Computed values

* ScBr2Cl [Pm, No. 6]: DFT-PBEsol static permittivity 7
* Sc2AlIn3N6 [Cm, No. 8]: DFT (r2SCAN) static permittivity 11
* BPS2O2 [C2, No. 5]: DFT-PBEsol static permittivity 7
* rock-salt CsCl: DFT-PBEsol static permittivity 6 [expt.: CsCl (Pm-3m): static permittivity = 7.2]